## Mg4Bi2O (space group I4/mmm)
MACE-MPA-0 (machine-learned potential) results
volume: 20.3 Å³/atom

## GaAl3N3P (space group Amm2, No. 38)
r2SCAN+D3(BJ) results
volume: 12.7 Å³/atom

## MnIrCoGe (space group F-43m), at 6 GPa
LDA results
volume: 12.2 Å³/atom

## SnCl3 (space group C2/m, No. 12)
HSE06+D3 results
volume: 37.8 Å³/atom

## BeAu2SnS4 (space group I-4, No. 82)
PET-OMat-S (machine-learned potential) results
volume: 21.3 Å³/atom

## Na4CuNCl2 (space group Immm, No. 71)
r2SCAN+SOC results
volume: 21.6 Å³/atom

## ordered InP0.6As0.4 (space group C2, No. 5)
PBEsol results
volume: 26.5 Å³/atom

## ordered ScSe0.75S0.25 (space group Pm-3m, No. 221)
PET-OMAD-S (machine-learned potential) results
volume: 19.0 Å³/atom

## H6S2IBr (space group R3m, No. 160)
rVV10 results
volume: 16.8 Å³/atom

## WSe3 (space group Pm-3m, No. 221)
r2SCAN+SOC results
volume: 29.8 Å³/atom

## Cs2Ag2Cd2Te3Se (space group C2, No. 5)
PBEsol results
volume: 31.2 Å³/atom

## rhombohedral Ca3SiO5 (space group R3m, No. 160), -0.5% uniaxial strain along [0001]
rigid-ion Morse (force field) results
volume: 13.9 Å³/atom
experiment: unstrained Ca3SiO5 (R3m): volume = 13.10 Å³/atom (diffraction)

## V2MoO8 (space group Cmm2, No. 35)
HSE06 results
remark: doubtful: it relaxed to a cell whose proportions differ from the given one's by over 8%
volume: 14.2 Å³/atom
experiment: volume = 13.18 Å³/atom (diffraction)

## PdPtSn2 (space group Pmn21, No. 31)
rMS-RPBEl results
volume: 19.3 Å³/atom

## 3R beta-CuCNS (space group R3m), +1% uniaxial strain along [11-20]
BLYP results
volume: 18.8 Å³/atom
experiment: unstrained CuCNS (Pbca): volume = 16.53 Å³/atom (diffraction)

## RbKZnO2 (space group I4mm, No. 107)
MACE-MPA-0 (machine-learned potential) results
volume: 23.2 Å³/atom

## Ti3VC2 (space group R-3m)
HSE06 results
volume: 12.4 Å³/atom

## CoPt5 (space group P-62m, No. 189)
HSE06 results
volume: 14.9 Å³/atom

## CsKLiBi (space group R3m, No. 160)
PET-OMat-S (machine-learned potential) results
volume: 45.7 Å³/atom

## Li3CeBi2 (space group P-3m1), +1.5% biaxial strain in the (10-10) plane
PBEsol results
volume: 23.5 Å³/atom
experiment: unstrained Li3CeBi2 (P-3m1): volume = 23.63 Å³/atom (200 K, diffraction)

## α-NaFeO2-type SrHfN2, -2% biaxial strain in the (0001) plane
CHGNet 0.3.0 (machine-learned potential) results
volume: 13.9 Å³/atom

## Zn2CdAl2 (space group I4/mmm, No. 139)
PET-MAD-S 1.6 (machine-learned potential) results
volume: 17.9 Å³/atom

## Zn2GaPN4 (space group I-4, No. 82), +3% biaxial strain in the (001) plane
PET-MAD-S 1.6 (machine-learned potential) results
volume: 10.9 Å³/atom

## CS14 (space group R-3m, No. 166), at 4.5 GPa
LDA results
volume: 19.1 Å³/atom
experiment: CS14 (R-3m) at ambient pressure: volume = 25.30 Å³/atom (diffraction)

## TaNiSi (space group F-43m, No. 216)
MACE-MPA-0 (machine-learned potential) results
volume: 14.9 Å³/atom

## RbLiGeF6 (space group P312, No. 149)
LAK results
volume: 15.2 Å³/atom

## Sn3Pb3S2Se4 (space group C2, No. 5), -1% biaxial strain in the (010) plane
PET-OMat-S (machine-learned potential) results
volume: 27.8 Å³/atom

## HfNb2Mo (space group P4/mmm, No. 123)
optB88-vdW results
volume: 18.3 Å³/atom

## Ba2Ga4Te3Se5 (space group Pm, No. 6)
PBEsol results
volume: 30.4 Å³/atom

## ordered In0.4Ga0.6N (space group Imm2, No. 44)
PBEsol results
volume: 12.9 Å³/atom

## Ru2ZnP (space group P4/mmm, No. 123)
PBEsol results
volume: 12.6 Å³/atom

## Zn4GaSi (space group Pmmm)
SG4 results
volume: 14.8 Å³/atom